formula & symmetry & experimental value & method & volume [Å³/atom] \\
\hline
rhombohedral Mg$_{2}$PdAl$_{3}$ & No. 166 & - & r2SCAN meta-GGA & 17.1 \\
monoclinic lead iodate & No. 14 & - & r2SCAN meta-GGA & 16.3 \\
tetragonal LaAu$_{2}$Si$_{2}$ & No. 139 & volume 19.15 Å³/atom (diffraction) & r2SCAN meta-GGA & 19.6 \\
PuP4O12 & C2/m & - & r2SCAN+U & 13.2 \\
YMg8Zn4 & I4/mmm & - & r2SCAN meta-GGA & 19.7 \\
cubic Ag$_{3}$(SO$_{4}$)Cl & No. 215 & - & r2SCAN meta-GGA & 15.6 \\
ScRh3P2 & C2/m & - & r2SCAN meta-GGA & 14.7 \\
ScRu6As4 & P-6m2 & - & r2SCAN meta-GGA & 15.0 \\